We ran SevenNet-l3i5 (machine-learned potential) on KTlInF7 in Imma, orthorhombic (Imm2 order with 0% unlike pairs) and found that its highest Gamma-point phonon wavenumber of the calculated cell is 520.5 1/cm and its energy relative to the ordered Amm2 structure is -2.112 meV/atom.
When YZrGe in P4/nmm, tetragonal is calculated with PBEsol, the elastic stiffness coefficient c33 is 184.4 GPa, the elastic stiffness coefficient c44 is 49.13 GPa, the polycrystalline Poisson's ratio ν (Hill average) is 0.279, the v_L (polycrystal) is 4.893 km s⁻¹, the isotropic aggregate V_S is 2.709 km s⁻¹ and the θ_D from elastic constants is 318.9 K.
We ran MACE-MPA-0 (machine-learned potential) on Sr2SnRuO6 in C2/m, monoclinic and found that its volume per atom is 13.3 A^3/atom.
We ran MACE-MPA-0 (machine-learned potential) on Ti2Ni6B in Fm-3m, cubic (remark: without LO-TO splitting) and found that its highest-frequency Γ mode without LO–TO splitting is 663 1/cm.
When In6PBi2Sb3 in Cm, monoclinic is calculated with r2SCAN, the density is 6.020 g/cc, the mean nearest-neighbour (NN) spacing is 2.761 Å, the cell length a is 23.96 Å, the unit-cell edge length b is 4.604 Å, the cell parameter along the c axis is 7.970 Å and the cell angle beta (conventional cell) is 109.4 degrees.
We ran r2SCAN on Zr2MnIn in P4/mmm, tetragonal (at 7.5 GPa) and found that its N(E) within ~0.2 eV of E_F is 0.929 states/eV per atom, its Fermi velocity averaged over the Fermi surface is 3.517 10⁵ m/s, its spin polarisation of the electronic states near the Fermi level is 0.33 % and its highest spin moment of any atom is 3.736 Bohr magnetons.
When Sn4GePb3 in P3m1, trigonal is calculated with WC, the calculated band gap is 0.00 eV.
When Nb3Cr3C2N4 in P3m1, trigonal is calculated with PBEsol, the net magnetization is 0.43 Bohr magnetons per atom.
We ran PBEsol on CeGd2In3 in P4/mmm and found that its N(E) within ~0.2 eV of E_F is 1.536 states/eV per atom, its spin polarisation of the electronic states near the Fermi level is 44.07 %, its highest spin moment of any atom is 6.955 Bohr magnetons, its polycrystalline shear modulus in the Voigt-Reuss-Hill approximation is 30.62 GPa, its Hill Young's modulus E_H is 77.89 GPa and its elastic stiffness coefficient c11 is 67.57 GPa.
When VRh in Pmma, orthorhombic is calculated with PET-OMAD-S (machine-learned potential) (remark: without LO-TO splitting), the highest-frequency Γ mode without LO–TO splitting is 262 1/cm.
We ran HSE06 on indium(II) sulfide (InS) in F-43m, cubic (at 1.5 GPa) and found that its N(E) within ~0.2 eV of E_F is 0.452 states/eV per atom, its Fermi velocity averaged over the Fermi surface is 6.099 10⁵ m/s and its relative enthalpy ΔH vs. the I4/mmm polymorph is 404.2 meV/atom.
When PtZr in Pm-3m is calculated with PBEsol, the N(E) within ~0.2 eV of E_F is 1.025 states/eV per atom and the Fermi velocity averaged over the Fermi surface is 5.558 10⁵ m/s.
We ran PBEsol on Na4IrS4 in C2/m, monoclinic (remark: not the ground state) and found that its v_L (polycrystal) is 3.329 km s⁻¹, its isotropic aggregate V_S is 1.658 km s⁻¹ and its θ_D from elastic constants is 199.0 K.
When sodium bismuth disulfide (NaBiS2) in I41/amd, tetragonal (+0.5% uniaxial strain along [110]) is calculated with PBEsol, the E(ε) − E(0) is 0.120 meV/atom and the uniaxial stress (tension positive) is 0.359 GPa.
We ran r2SCAN+D3(BJ) on BeZnSeTe in P2221, orthorhombic and found that its energy relative to the ordered Pmm2 structure is -1.247 meV/atom.
We ran r2SCAN on Ti6ZnSn in P4/mmm, tetragonal (-1% uniaxial strain along [001]) and found that its cell length a is 4.078 Å, its cell parameter along the c axis is 16.30 Å, its density is 5.775 g/cc, its mean nearest-neighbour (NN) spacing is 2.845 Å, its shortest Zn–neighbor distance in the first coordination shell is 2.821 Å and its first-shell Zn bond distance (max.) is 2.884 Å.
When Zr2GaB in R-3m, rhombohedral is calculated with LDA, the N(E) within ~0.2 eV of E_F is 0.496 states/eV per atom and the Fermi velocity averaged over the Fermi surface is 4.398 10⁵ m/s.
We ran DSH on TlVF8 in Amm2, orthorhombic and found that its onset of the high-absorption region (α ≥ 10/μm) is 7.303 eV, its reflectance (589 nm) is 5.439 %, its real refractive index (589 nm) is 1.608, its Im(ñ) at 589 nm is 0.000, its real refractive index (193 nm) is 1.896 and its Im(ñ) at 193 nm is 0.000.
When cristobalite-like germanium(IV) selenide in I-42d, tetragonal is calculated with r2SCAN, the volume per atom is 28.2 A^3/atom.
When TaMo6Cr in Cmmm, orthorhombic is calculated with r2SCAN, the K_0 is 260 GPa.
We ran r2SCAN on TaNbCo3Ni3 in Amm2, orthorhombic and found that its density is 10.87 g/cc, its mean nearest-neighbour (NN) spacing is 2.490 Å, its cell length a is 4.191 Å, its unit-cell edge length b is 5.108 Å, its cell parameter along the c axis is 8.949 Å and its mean distance d_avg of the 12 nearest atoms from the Nb site is 2.585 Å.
When K3AsS4 in I-43m is calculated with r2SCAN, the enthalpy of formation is -1.04 eV atom⁻¹.
When SrHg2Sn2 in P21/m, monoclinic is calculated with PBEsol (remark: without LO-TO splitting), the highest-frequency Γ mode without LO–TO splitting is 159 1/cm.
We ran r2SCAN on WMo2Ge2Si4 in C2/m, monoclinic and found that its calculated band gap is 0.00 eV.
We ran PET-OMat-S (machine-learned potential) on Nb2MoSe4Te2 in P3m1, trigonal (remark: doubtful: it includes the strain energy of another functional's geometry) and found that its enthalpy of formation is -0.65 eV atom⁻¹.
When Sr2BiSbO4BrCl in Pm, monoclinic (at 8 GPa) is calculated with WC, the hole effective mass (harmonic mean over directions) is 1.113 m₀.
We ran rSCAN on YSc3In2N6 in Amm2 (-3.6% biaxial strain in the (001) plane, other dimensions held) and found that its calculated lowest direct bandgap is 1.181 eV.
When L10 TiRh is calculated with CHGNet 0.3.0 (machine-learned potential), the volume per atom is 15.1 A^3/atom. Experiment gives it a volume of 14.60 Å³/atom (diffraction).
We ran HSE06+D3 on C8H8Cl4 in P21/c and found that its calculated band gap is 5.02 eV.
When Sc2RuPd in Fm-3m, cubic (on the lattice of Sc2RuNi) is calculated with PBEsol, the N(E) within ~0.2 eV of E_F is 0.354 states/eV per atom and the Fermi velocity averaged over the Fermi surface is 5.140 10⁵ m/s.
We ran EAM (force field) on NiAgPt5 in R3m, rhombohedral and found that its K_0 is 216 GPa.
When WS3 in Pm-3m is calculated with rSCAN, the volume per atom is 25.3 A^3/atom.